Simulation summary

rock salt vanadium monoxide by WC -> volume 8.8 Å³ per atom; vs observed: volume = 8.57 Å³/atom (diffraction)
Zr₃MoC₄ (space group C2/m), ε_[001] = +3%, uniaxial by MACE-MPA-0 (machine-learned potential) -> volume 12.5 Å³ per atom